TaCo₃Al₂ (P4/mmm, #123) by DFT-PBEsol => elastic stiffness c33 337.4 GPa, elastic stiffness c44 135.5 GPa, VRH Poisson's ratio 0.272, aggregate compressional wave velocity VP 6.191 km s⁻¹, isotropic aggregate VS 3.467 km s⁻¹, θD from elastic constants 501.2 K
CsAgO (I4/mmm, #139), lattice parameters set to CsAuO values by DFT-HSE06 => elastic stiffness c33 38.72 GPa, elastic stiffness c44 5.72 GPa, VRH Poisson's ratio 0.334, aggregate compressional wave velocity VP 2.613 km s⁻¹, isotropic aggregate VS 1.303 km s⁻¹, θD from elastic constants 144.0 K
InGaBi2 (P-4m2) by DFT (LDA) => elastic stiffness c33 60.64 GPa, elastic stiffness c44 24.61 GPa, VRH Poisson's ratio 0.306, aggregate compressional wave velocity VP 3.020 km s⁻¹, isotropic aggregate VS 1.597 km s⁻¹, θD from elastic constants 164.8 K
Cs₂CuBrCl₆ (I4/mmm, #139) by DFT-PBEsol => elastic stiffness c33 34.46 GPa, elastic stiffness c44 4.72 GPa, VRH Poisson's ratio 0.304, aggregate compressional wave velocity VP 2.686 km s⁻¹, isotropic aggregate VS 1.426 km s⁻¹, θD from elastic constants 154.3 K
Zr2PdNi3In2 (P-4m2) by DFT-r2SCAN => elastic stiffness c33 199.7 GPa, elastic stiffness c44 65.92 GPa, VRH Poisson's ratio 0.350, aggregate compressional wave velocity VP 4.953 km s⁻¹, isotropic aggregate VS 2.380 km s⁻¹, θD from elastic constants 315.8 K
Ga₂Al₄As₃Sb₃ (P3m1, #156) by DFT-r2SCAN => elastic stiffness c33 130.8 GPa, elastic stiffness c44 32.75 GPa, VRH Poisson's ratio 0.250, Vickers hardness (empirical model) 5.603 GPa, aggregate compressional wave velocity VP 5.012 km s⁻¹, isotropic aggregate VS 2.892 km s⁻¹
Zr4WC4 (I4/m) by DFT-HSE06 => elastic stiffness c33 421.0 GPa, elastic stiffness c44 125.9 GPa, VRH Poisson's ratio 0.217, aggregate compressional wave velocity VP 7.202 km s⁻¹, isotropic aggregate VS 4.332 km s⁻¹, θD from elastic constants 599.1 K
Ca₃Cu₂Be₂P₄ (P3̄m1, #164) by DFT-PBEsol => elastic stiffness c33 121.2 GPa, elastic stiffness c44 46.82 GPa, VRH Poisson's ratio 0.238, aggregate compressional wave velocity VP 6.689 km s⁻¹, isotropic aggregate VS 3.921 km s⁻¹, θD from elastic constants 501.7 K
BaMoO4 (I41/amd) by DFT-PBEsol => elastic stiffness c33 143.3 GPa, elastic stiffness c44 14.79 GPa, VRH Poisson's ratio 0.379, aggregate compressional wave velocity VP 4.187 km s⁻¹, isotropic aggregate VS 1.850 km s⁻¹, θD from elastic constants 234.1 K; vs measured: BaMoO4 (I41/a): Debye temperature = 295 K (calorimetric, relaxation calorimetry at very low temperatures)
YSc₄GaN₆ (P3m1, #156) by DFT-HSE06 => elastic stiffness c33 438.8 GPa, elastic stiffness c44 115.3 GPa, VRH Poisson's ratio 0.248, aggregate compressional wave velocity VP 8.628 km s⁻¹, isotropic aggregate VS 4.995 km s⁻¹, θD from elastic constants 731.6 K
Al₁₃C₂ (R3̄m, #166) by DFT-HSE06 => elastic stiffness c33 136.0 GPa, elastic stiffness c44 24.19 GPa, VRH Poisson's ratio 0.350, aggregate compressional wave velocity VP 7.186 km s⁻¹, isotropic aggregate VS 3.453 km s⁻¹, θD from elastic constants 421.4 K
Mg3LaSc2 (P4/mmm) by DFT-PBEsol => elastic stiffness c33 54.20 GPa, elastic stiffness c44 43.38 GPa, VRH Poisson's ratio 0.280, aggregate compressional wave velocity VP 4.730 km s⁻¹, isotropic aggregate VS 2.614 km s⁻¹, θD from elastic constants 297.1 K
Cu₅Au₂Al (I4/mmm, #139), lattice parameters set to Cu₅Zn₂Al values by DFT-r2SCAN => elastic stiffness c33 239.1 GPa, elastic stiffness c44 107.8 GPa, VRH Poisson's ratio 0.376, aggregate compressional wave velocity VP 5.063 km s⁻¹, isotropic aggregate VS 2.257 km s⁻¹, θD from elastic constants 328.9 K
BaPbTe₂ (P4/mmm, #123) by DFT-r2SCAN => elastic stiffness c33 83.40 GPa, elastic stiffness c44 9.85 GPa, VRH Poisson's ratio 0.274, aggregate compressional wave velocity VP 3.083 km s⁻¹, isotropic aggregate VS 1.719 km s⁻¹, θD from elastic constants 167.0 K
Hf₂OsPdP₂ (P4̄m2, #115) by DFT-r2SCAN => elastic stiffness c33 211.2 GPa, elastic stiffness c44 67.19 GPa, VRH Poisson's ratio 0.358, aggregate compressional wave velocity VP 4.678 km s⁻¹, isotropic aggregate VS 2.197 km s⁻¹, θD from elastic constants 281.9 K
Sc₂Rh₄ZnAl (R3̄m, #166) by DFT-r2SCAN => elastic stiffness c33 281.2 GPa, elastic stiffness c44 78.09 GPa, VRH Poisson's ratio 0.302, aggregate compressional wave velocity VP 5.778 km s⁻¹, isotropic aggregate VS 3.075 km s⁻¹, θD from elastic constants 416.8 K
Ta₄InSnC₂ (P6̄m2, #187) by DFT-r2SCAN => elastic stiffness c33 287.3 GPa, elastic stiffness c44 108.5 GPa, VRH Poisson's ratio 0.285, aggregate compressional wave velocity VP 4.833 km s⁻¹, isotropic aggregate VS 2.652 km s⁻¹, θD from elastic constants 352.4 K
lonsdaleite (carbon) (P6₃/mmc, #194) by DFT-r2SCAN => elastic stiffness c33 1353 GPa, elastic stiffness c44 486.1 GPa, VRH Poisson's ratio 0.064, Vickers hardness (empirical model) 83.69 GPa, aggregate compressional wave velocity VP 18.39 km s⁻¹, isotropic aggregate VS 12.55 km s⁻¹; vs measured: C (Fd-3m): longitudinal speed of sound = 18.15 km/s (295 K, Voigt-Reuss-Hill average of measured elastic constants); C (cubic, Fd-3m): transverse speed of sound = 12.304 km/s (0 K); C (diamond, Fd-3m): Poisson's ratio = 0.07 (298 K), Vickers hardness = 7000 kgf/mm²
Ti₂RuNiBi₂ (I4̄2d, #122), lattice parameters set to Zr₂RuNiBi₂ values by DFT-PBEsol => elastic stiffness c33 147.6 GPa, elastic stiffness c44 35.25 GPa, VRH Poisson's ratio 0.303, aggregate compressional wave velocity VP 3.905 km s⁻¹, isotropic aggregate VS 2.075 km s⁻¹, θD from elastic constants 251.6 K
ordered Ge₁.₅Si₁.₅N₄ (P6̄, #174) by DFT-r2SCAN => elastic stiffness c33 499.1 GPa, elastic stiffness c44 89.80 GPa, VRH Poisson's ratio 0.292, Vickers hardness (empirical model) 16.18 GPa, aggregate compressional wave velocity VP 9.169 km s⁻¹, isotropic aggregate VS 4.970 km s⁻¹
KSbTe₂ (R3m, #160), lattice parameters set to RbSbTe₂ values by DFT-r2SCAN => elastic stiffness c33 40.65 GPa, elastic stiffness c44 11.16 GPa, VRH Poisson's ratio 0.246, aggregate compressional wave velocity VP 2.975 km s⁻¹, isotropic aggregate VS 1.727 km s⁻¹, θD from elastic constants 169.9 K
TaRh₂Al₅ (I4/mmm, #139), at p = 6 GPa by DFT-PBEsol => elastic stiffness c33 280.1 GPa, elastic stiffness c44 119.9 GPa, VRH Poisson's ratio 0.254, aggregate compressional wave velocity VP 6.571 km s⁻¹, isotropic aggregate VS 3.773 km s⁻¹, θD from elastic constants 516.7 K
Ba2Zr2S5 (P4/mmm) by DFT (LDA) => elastic stiffness c33 75.36 GPa, elastic stiffness c44 23.35 GPa, VRH Poisson's ratio 0.285, aggregate compressional wave velocity VP 4.985 km s⁻¹, isotropic aggregate VS 2.732 km s⁻¹, θD from elastic constants 312.9 K
BaLa₅Te₈ (I4̄, #82) by DFT-r2SCAN => elastic stiffness c33 92.78 GPa, elastic stiffness c44 21.26 GPa, VRH Poisson's ratio 0.283, aggregate compressional wave velocity VP 3.514 km s⁻¹, isotropic aggregate VS 1.934 km s⁻¹, θD from elastic constants 198.4 K